First-principles data

ordered Cd0.25Zn0.75Te (Cm), -1.5% (001) biaxial strain by HSE06@PBE → computed smallest direct gap 1.902 eV
PTaC2 (P3m1) by DFT-PBE → density 6.724 g/cm³, mean distance to the nearest neighbour 1.959 Å, lattice constant a 3.160 Å, lattice constant c 13.47 Å, mean distance from the P site to its first shell of neighbours 1.937 Å
Hf2ZrSiO8 (Cmmm), same cell size and shape as Hf2ZrTiO8 by HSEsol → computed band gap 4.03 eV
fct iron platinum, -0.8% (001) biaxial strain by DFT (LDA) → density of states within about 0.2 eV of the Fermi level 0.699 states/eV per atom, mean Fermi velocity 4.714 10⁵ m/s, spin polarisation near the Fermi level -33.22 %, largest spin moment on one atom 2.829 μB; vs experiment: FePt (P4/mmm): ordered moment = 2.8 μB (for Fe, by neutron diffraction, on a bulk sample)
CrFeAl2Ge2 (P-4m2), +3% biaxial strain in (100), no Poisson relaxation by DFT-PBE → density of states within about 0.2 eV of the Fermi level 0.439 states/eV per atom, spin polarisation near the Fermi level -38.24 %, largest spin moment on one atom 1.808 μB
Fe3Si (Fm-3m), at 5 GPa by DFT-PBEsol → volume 10.5 Å³/atom; vs experiment: Fe3Si (Fm-3m) at ambient pressure: volume = 11.24 Å³/atom (diffraction)
InAlO3 (P63/mmc) by DFT-PBE → computed band gap 2.38 eV
TaMoSe2Te2 (P-6m2) by rev-vdW-DF2 → lattice constant a 3.484 Å, lattice constant c 13.45 Å, density 8.101 g/cm³, mean distance to the nearest neighbour 2.669 Å, shortest distance from Mo to its first shell of neighbours 2.724 Å, longest distance from Mo to its first shell of neighbours 2.724 Å
ordered Hf0.5Zr0.5Cl4 (P2) by rev-vdW-DF2 (remark: doubtful) → mean electron effective mass 4.92 m_e
ZrTi3O8 (P-4m2), -2.4% biaxial strain in the (110) plane by rev-vdW-DF2 → computed band gap 1.88 eV
NdIrAuSi3 (P-6m2) by LAK → volume 17.7 Å³/atom
RuIrCo2 (C2/m) by DFT (r2SCAN) → density of states within about 0.2 eV of the Fermi level 1.115 states/eV per atom, mean Fermi velocity 3.773 10⁵ m/s, spin polarisation near the Fermi level -23.33 %, largest spin moment on one atom 2.039 μB
cubic perovskite BTO, -0.75% (110) biaxial strain by hybrid DFT (HSE06) → computed band gap 3.02 eV; vs experiment: unstrained BaTiO3 (Pm-3m): band gap = 3.41 eV (thermal gap from high-temperature equilibrium conductivity (above 600 C), conductivity minimum vs PO2)
copper indium telluride (R-3m) by r2SCAN+SOC → density of states within about 0.2 eV of the Fermi level 0.555 states/eV per atom, mean Fermi velocity 5.804 10⁵ m/s
Sc5In2N7 (C2/m) by PW91 → mean electron effective mass 0.40 m_e
Sr2FeTaO6 (P4/mmm) by LAK (remark: doubtful: it includes the strain energy of another functional's geometry) → formation energy -3.00 eV/atom
VNBr (P-3m1), same cell size and shape as TaNBr by PBE+D3(BJ) → density of states within about 0.4 eV of the Fermi level 0.714 states/eV per atom, spin polarisation near the Fermi level 51.46 %, largest spin moment on one atom 1.052 μB
ordered MnTe0.75Se0.25 (Pm-3m) by DFT-PBE (remark: not the ground state) → net magnetic moment 2.26 μB/atom
NbMoCN (P3m1) by MACE-MPA-0 (machine-learned potential) → shear modulus (Hill average) 111.3 GPa, Young's modulus (Hill average) 299.4 GPa, elastic constant C11 472.6 GPa, elastic constant C12 237.1 GPa, elastic constant C13 218.8 GPa, elastic constant C33 621.7 GPa
Al2AsSb (R3m) by TPSS → volume 26.5 Å³/atom
BaPbZr2O6 (P4/mmm), uniaxially strained by -4.5% along [110] by GLLB-SC (remark: doubtful) → hole mass (harmonic mean over directions) 1.643 m_e
Cu3NbSe2S2 (Cmm2) by DFT (LDA) → hole mass (harmonic mean over directions) 0.635 m_e
Cr3GaO (Pm-3m), at 15 GPa by vdW-DF-cx → computed band gap 0.00 eV
monteponite (cadmium(II) oxide), uniaxially strained by +1.6% along [110] by DFT-PBE → energy relative to the unstrained cell 1.210 meV/atom, uniaxial stress, positive in tension 1.862 GPa
Bi2RuFeO6 (P4/mmm) by CHGNet 0.3.0 (machine-learned potential) (remark: without LO-TO splitting) → highest zone-center phonon frequency 665 cm-1
Cr2FeRuN (P4/mmm), external pressure of 3 GPa by DFT (r2SCAN) → volume 10.5 Å³/atom
CdZnSe2 (R3m) by HSE06@PBE → computed smallest direct gap 1.604 eV; vs experiment: CdZnSe2 (alloy, F-43m): band gap = 2.1 eV (experimental value quoted from Adachi's 2009 compilation)
LiSrV2O6 (Cmmm) by PBE+U → net magnetic moment 0.10 μB/atom
CsCl-type TiRu by TPSS → volume 14.4 Å³/atom; vs experiment: volume = 14.42 Å³/atom (diffraction)
CdScInO4 (R3m), uniaxially strained by +3% along [0001] by RPBE → computed smallest direct gap 1.244 eV
Ta2TiCo9 (P-3m1), uniaxially strained by +1.2% along [0001] by DFT-PBE → lattice constant a 5.100 Å, lattice constant c 6.332 Å, density 10.95 g/cm³, mean distance to the nearest neighbour 2.541 Å, shortest distance from Ti to its first shell of neighbours 2.550 Å, longest distance from Ti to its first shell of neighbours 2.553 Å
Fe3CoB4 (Pm), +3% uniaxial strain along [010] by DFT-PBE → volume 8.0 Å³/atom